Simulation summary

Crystal	Symmetry	Case	experiment	Theory	Remark	Result
open-framework Si (Si24)	-	-	Si (Fd-3m): highest zone-centre phonon 520 cm⁻¹ (Raman scattering)	PBE	without LO-TO splitting	ω_max(Γ) 518 cm-1
Ga3Al2N5	I-4m2	-	-	PBEsol	-	average volume per atom 11.0 Å³ per atom
γ-TiFeH2	No. 65	initial space group Cmmm	-	MACE-MPA-0 (machine-learned potential)	-	heat of formation -0.33 eV/atom
rhombohedral Zn2InAl3O8	No. 166	-	-	MACE-MPA-0 (machine-learned potential)	without LO-TO splitting	ω_max(Γ) 661 cm-1
rhombohedral LaYGeI2	No. 160	ε_biax = +3% in the (0001) plane	-	PET-OMAD-S+D3(BJ) (machine-learned potential)	-	strain energy 9.526 meV per atom; mean in-plane normal stress in the tension-positive convention 1.537 GPa
rhombohedral CdCu3SnSiO8	No. 160	ε_biax = -3% in the (0001) plane	-	PBE	-	magnetic moment 0.21 μ_B/atom
MgCoO2	P3m1	-	-	SevenNet-0 (machine-learned potential)	without LO-TO splitting	ω_max(Γ) 491 cm-1
tetragonal Ca2AuAlO4	No. 123	-	-	MACE-MPA-0 (machine-learned potential)	without LO-TO splitting	ω_max(Γ) 687 cm-1
NbMo3N4	C2/m	-	-	PBE	-	unit-cell edge length a 12.49 Å; b-axis length 2.876 Å; cell length c 9.978 Å; D_calc 8.829 g cm⁻³; ⟨dNN⟩ 2.176 Å; conventional-cell β 113.6 deg
rhombohedral WCo3GeSi3	No. 146	-	-	PBE	-	average volume per atom 12.5 Å³ per atom
rhombohedral TlAlSSe	No. 160	ε_biax = +1.5% in the (0001) plane	-	PET-OMat-S (machine-learned potential)	-	average volume per atom 23.3 Å³ per atom
cubic KYSn2O6	No. 225	-	-	r²SCAN	-	calculated lowest direct band-gap energy E_dir 2.489 eV
tetragonal Ba3HfZr2O9	No. 123	-	-	PBE	-	average volume per atom 15.1 Å³ per atom
In2Al4N5Sb	P3m1	-	-	rev-vdW-DF2	-	density of states within about 0.4 eV of the Fermi energy 0.114 states/eV per atom
tetragonal BaCaMg2O4	No. 123	-	-	MACE-MPA-0 (machine-learned potential)	-	average volume per atom 14.6 Å³ per atom
orthorhombic In3SbAs2	No. 44	-	-	PBE	-	heat of formation -0.20 eV/atom
monoclinic AgZn2GaO4	No. 10	-	-	PBEsol	-	min. Ga–1NN distance 1.981 Å; distance from Ga to its farthest first-shell neighbor 2.041 Å
cubic Pr3InN	No. 221	ε_biax = +1.6% in the (001) plane	unstrained Pr3InN (Pm-3m): volume 25.14 Å³/atom (diffraction)	PET-OMat-S (machine-learned potential)	-	average volume per atom 26.9 Å³ per atom
orthorhombic MgCoAu	No. 38	P = 5 GPa	-	PBEsol	-	D(EF) 0.778 states/eV per atom; spin polarisation in the vicinity of the Fermi level -54.73 %; largest local spin magnetic moment μ_spin 1.542 μ_B
rhombohedral AuLuSSe	No. 160	-	-	PBE	-	density of states within about 0.2 eV of the Fermi energy 0.029 states/eV per atom
L10 AuCu	P4/mmm	-1% biaxial strain in the (001) plane	-	r²SCAN	-	density of states within about 0.2 eV of the Fermi energy 0.253 states/eV per atom; mean in-plane normal stress in the tension-positive convention -1.566 GPa
rhombohedral V2WMo2C5	No. 166	-	-	r2SCAN+rVV10	doubtful: it includes the strain energy of another functional's geometry	heat of formation -0.14 eV/atom
InAl2N2As	Imm2	-	-	PET-OMat-S (machine-learned potential)	-	lowest zone-center optical phonon frequency (negative if imaginary) 80.10 cm-1
hexagonal CdS	No. 194	ε_biax = +1% in the (11-20) plane	unstrained CdS (P63mc): band gap 2.42 eV	HSE06@PBE	-	calculated lowest direct band-gap energy E_dir 1.294 eV
tetragonal KInSn2O6	No. 123	-	-	PBEsol	-	D_calc 6.197 g cm⁻³; ⟨dNN⟩ 2.162 Å; unit-cell edge length a 4.040 Å; cell length c 8.000 Å; In-site bond length averaged over the 12 nearest neighbours 2.692 Å
orthorhombic Ti2SnO6	No. 21	-	-	PBE	-	calculated VBM–CBM gap 3.45 eV
trigonal YIn5N6	No. 164	-	-	PBE0@PBE	-	calculated VBM–CBM gap 1.86 eV
cubic MgZnAl4O8	No. 216	-	-	mBJ	-	directionally averaged hole effective mass (harmonic mean) 1.415 m0
rhombohedral CaLa2HfZn4	No. 166	+2% axial strain in the [0001] direction	-	LDA	-	density of states within about 0.2 eV of the Fermi energy 0.968 states/eV per atom
BiSb2Te3	P3m1	-	-	PBE+D3(BJ)	-	average volume per atom 32.0 Å³ per atom
monoclinic Ta3VO10	No. 6	P = 3 GPa	-	LDA	-	average volume per atom 12.6 Å³ per atom
monoclinic ordered Zr0.125Ti0.875N	No. 10	+2.4% axial strain in the [001] direction	-	PBEsol	-	density of states within about 0.4 eV of the Fermi energy 0.401 states/eV per atom; strain energy 7.002 meV per atom; uniaxial stress (tension positive) 9.935 GPa